Calculated properties

hexagonal barium cobalt orthosilicate in P63 | the RPA on the spins' coupling (on r²SCAN+U's orbitals) (remark: too small to rank the orders) | FM stabilisation energy in the random-phase approximation (RPA) -2 meV per magnetic atom
defect chalcopyrite mercury gallium selenide(102) in I-4 | r²SCAN+rVV10 | surface energy γ 0.57 J/m²
hexagonal C1 N1 in P63/mmc | hybrid DFT (HSE06) | calculated minimum direct energy gap 3.03 eV
tetragonal Fe1 Mn6 N2 Zn1 in P4/mmm | DFT (r2SCAN) | shear elastic modulus 85 GPa | modulus of elasticity 208 GPa
chalcopyrite magnesium germanium phosphide | G0W0 from r²SCAN (with r²SCAN's spin-orbit coupling added) | calculated minimum direct gap minus fundamental gap from G0W0 with spin-orbit coupling 0.00 eV
tetragonal O4 Sc1 V2(001) in I41/amd | DFT (r2SCAN) | surface energy γ 1.83 J/m²
tetragonal ditantalum silicide(103) in I4/mcm | DFT (r2SCAN) | surface energy γ 2.88 J/m²
spinel MgRh2O4 in Fd-3m | hybrid DFT (HSE06) | HSE06 bulk modulus 195.8 GPa | shear modulus (HSE06) 66 GPa | E (HSE06) 178 GPa
monoclinic Cu1 Mn2 O8 P2 in P21/c | r²SCAN+U | total magnetic moment per atom 0.00 μB/atom
rhombohedral Al3 Mn1 Ta2 in R-3m | DFT (r2SCAN) | highest magnetic moment on any atom 2.91 Bohr magnetons | saturation magnetic polarisation Js 0.00 T | magnitude of the spin polarisation of the Fermi-level density of states 0.00 % | FM stabilisation energy against the most favourable competing order -13 meV per magnetic atom
monoclinic Cu1 Mn1 O6 Te1 in Pc | DFT (r2SCAN) | shear elastic modulus 66 GPa | modulus of elasticity 179 GPa
rhombohedral Bi1 Ir1 O6 Sr2 in R-3 | DFT (r2SCAN) | total magnetic moment per atom 0.00 μB/atom
Sm2Ir2Al in Immm | DFT (r2SCAN) | ΔEf -0.93 eV atom⁻¹
trigonal Ba1 Mg2 Sb2 in P-3m1 | r²SCAN+rVV10 | total magnetic moment per atom 0.00 μB/atom
monoclinic Cd1 Cu2 Ge1 S3 Te1 in Cm | DFT (r2SCAN) | ΔEf -0.42 eV atom⁻¹
C15 TaV2 | DFT (r2SCAN) | average volume per atom 14.9 Å3/atom [expt.: volume = 15.29 Å³/atom (diffraction)]
CuAl2-type iron digermanide | PBEsol+DMFT at 600 K with a fixed double counting | magnetic-ion share of the DMFT DOS at the gap edge where that share is smaller (0 if gapless or if a wide band sets the gap) 0.00 % | mean persistent Fe moment (DMFT) 0.93 Bohr magnetons
hexagonal Fe3 O7 Yb2 in P63/mmc | DFT (r2SCAN) | ΔEf -2.39 eV atom⁻¹
Mn2SiS4 olivine | DFT (r2SCAN) | shear elastic modulus 31 GPa | modulus of elasticity 80 GPa
monoclinic Co1 Nb1 O4 in C2/m | the RPA on a reaction (on r²SCAN's orbitals, with some energies from r²SCAN) (remark: from its rivals) | average discharge voltage to a 0.05 V cutoff vs. Li metal (RPA) 1.50 V
Ag3AsSe3 in R3c | DFT (r2SCAN) | ΔEf -0.14 eV atom⁻¹ [expt.: formation enthalpy = -101.8 kJ/mol (powder, 298 K, EMF with solid electrolyte)]
orthorhombic In1 Ni2 Y1 in Pmma | r²SCAN+rVV10 | ρ_calc 7.66 g/cc | decomposition energy (negative if stable) -7 meV/atom | atomization energy per atom 4.67 eV atom⁻¹ | total DOS at the Fermi energy 0.68 per eV per atom
orthorhombic Ni1 Sc1 Sn1(201) in Pnma, no spin | DFT (r2SCAN) | E_vac − EF 3.89 eV
CuAlTeSe in Cc | r²SCAN+rVV10, Reuss's bound at 300 K | bulk modulus in the Reuss approximation at T = 300 K from the r2SCAN meta-GGA 63.5 GPa